DFT results

We ran PBEsol on MnFePtNi9 in Amm2 (+3% strain applied along the [100] axis) (remark: doubtful) and found that its average lateral strain is -1.044 %.
We ran PBE on La2BiAlO6 in R-3 and found that its mass per unit volume is 7.156 g/cm3, its average nearest-neighbour interatomic distance is 2.084 Å, its a is 5.958 Å, its c-axis length is 13.81 Å and its average distance from the Bi site to its 6 nearest neighbors is 2.374 Å.
When MoSn2S6 in C2/m (-1% strain applied along the [100] axis) is calculated with rev-vdW-DF2, the a is 19.30 Å, the b-axis length is 3.526 Å, the c-axis length is 5.655 Å, the mass per unit volume is 4.538 g/cm3, the average nearest-neighbour interatomic distance is 2.486 Å and the shortest bond length from Sn to its first coordination sphere is 2.559 Å.
When ordered In0.8Al0.2P in R3m (+2.4% (10-10) biaxial strain) is calculated with GFN1-xTB (tight binding), the mean atomic volume is 26.1 Å³/atom.
We ran PBE on LaYAlScO6 in R3 (remark: without LO-TO splitting) and found that its maximum zone-center phonon frequency (no LO-TO splitting) is 594 1/cm.
When Li3Fe3PdO8 in R-3m (-0.8% (0001) biaxial strain) is calculated with PBEsol, the mean atomic volume is 9.7 Å³/atom.
When GeSi3 in Pmm2 (at 3 GPa) is calculated with LDA, the calculated lowest direct bandgap is 0.449 eV.
We ran PBEsol on CSi2O6 in C222 (remark: doubtful: it includes the strain energy of another functional's geometry) and found that its ΔHf is -2.09 eV/atom.
When Au4NF in P-43m (at 2.5 GPa) is calculated with PBEsol (remark: doubtful), the average nearest-neighbour interatomic distance is 2.004 Å and the shortest bond length from Au to its first coordination sphere is 1.973 Å.
When PtAgCuAl in Pmmm (under 9 GPa) is calculated with PBEsol, the density of electronic states g(E) within roughly 0.2 eV on either side of the Fermi level is 0.364 states/eV per atom.
When Pb6SSe2Te3 in C2 (+1.6% (100) biaxial strain) is calculated with SevenNet-l3i5 (machine-learned potential), the mean atomic volume is 32.7 Å³/atom.
We ran LDA on Cr3GaP in Pm-3m and found that its bulk modulus B0 is 117 GPa.
We ran PBEsol on IrPtNi2Si4 in Pm (-2.4% biaxial strain in the (100) plane) and found that its a is 5.363 Å, its b-axis length is 3.366 Å, its c-axis length is 5.740 Å, its mass per unit volume is 9.888 g/cm3, its average nearest-neighbour interatomic distance is 2.315 Å and its shortest bond length from Ni to its first coordination sphere is 2.263 Å.
We ran PBEsol on chromium dioxide in P4_2/mnm (at the lattice parameters of MoO2) and found that its largest atomic spin magnetic moment is 2.265 μ_B.
We ran PBE on CsNaPb2Cl6 in P4/mmm and found that its calculated electronic band gap is 1.93 eV.
When Ga3AlPAs3 in Cm (+2.4% biaxial strain in the (010) plane) is calculated with PBEsol, the hole effective mass (harmonic mean over directions) is 0.114 m_e, the total energy per atom referenced to zero strain is 11.85 meV/atom and the mean in-plane stress σ∥ (positive = tensile) is 3.590 GPa.
When hcp Ag in P63/mmc is calculated with GFN1-xTB (tight binding), the mean atomic volume is 18.9 Å³/atom. When Ag (P63/mmc) is measured, the volume is 17.81 Å³/atom (diffraction).
We ran SevenNet-l3i5 (machine-learned potential) on wurtzite copper(I) iodide in P6_3mc and found that its mean atomic volume is 27.9 Å³/atom. Experiment gives it a volume of 28.51 Å³/atom (diffraction).
When Sc4YBN6 in P3m1 is calculated with HSE03, the calculated electronic band gap is 1.57 eV.
When ordered Li0.25Na1.75O in C2/m is calculated with MACE-MPA-0 (machine-learned potential), the mean atomic volume is 15.8 Å³/atom.
When lead diselenite in P2_1/c (-0.5% strain applied along the [010] axis) is calculated with HSE06@PBE, the calculated lowest direct bandgap is 4.550 eV.
When ordered Si0.5Ge0.5 in Pmma (+3.6% strain applied along the [001] axis) is calculated with PET-MAD-S 1.6 (machine-learned potential), the softest optical mode frequency at q = 0 (negative if unstable) is 116.7 1/cm.
We ran PBEsol on Li4Co3NiO8 in R-3m and found that its mass per unit volume is 5.089 g/cm3, its average nearest-neighbour interatomic distance is 1.953 Å, its a is 5.651 Å, its c-axis length is 13.85 Å and its average distance from the Co site to its 6 nearest neighbors is 1.907 Å.
We ran SevenNet-l3i5 (machine-learned potential) on In2GaSb3 in P3m1 (-2% uniaxial strain along [0001]) and found that its total energy per atom referenced to zero strain is 1.813 meV/atom and its σ (uniaxial, tension positive) is -0.827 GPa.